DFT results

formula & space group & case & functional & remark & result & observed \\
\hline
Zr3Au2In & P4/mmm & - & HSE06 & - & calculated E$_{gap}$ 0.00 eV & - \\
NiSb2O6 & P42/mnm & - & PBEsol & - & calculated E$_{gap}$ 0.00 eV & NiSb2O6 (tetragonal trirutile, P42/mnm): band gap 3.2 eV (powder, nanostructure, UV-vis absorption) \\
silver antimony sulfide & P2/c, no. 13 & (001) slab, t$_{film}$ = 10.8 Å & PBEsol & - & surface formation energy 0.26 J/m^2 & - \\
Ca$_{2}$SSe$_{3}$Sr$_{4}$Te$_{2}$ & C2/m, no. 12 & - & r²SCAN & doubtful & conduction-band effective mass 0.38 m₀ & - \\
AtBaH & P4/nmm, no. 129 & (100) slab, t$_{film}$ = 9.4 Å & r²SCAN & - & calculated lowest direct bandgap 3.463 eV & - \\
Al$_{3}$InSr$_{2}$Zn$_{4}$ & P$\bar{4}$m2, no. 115 & point defect Al$_{\mathrm{Zn}}^{×}$ (site 1 of 3), pure-element reservoirs, 30-atom supercell & PBEsol & - & E$_{f}$ -0.10 eV & - \\
Pb3Sn3Se2Te4 & C2/m & - & PBEsol & - & bulk modulus B 47 GPa & - \\
Nb$_{5}$Se$_{4}$ & I4/m, no. 87 & - & PBEsol+U & - & mean density of states in a window of roughly ±0.4 eV centred on E$_{F}$ 0.549 states/eV per atom & - \\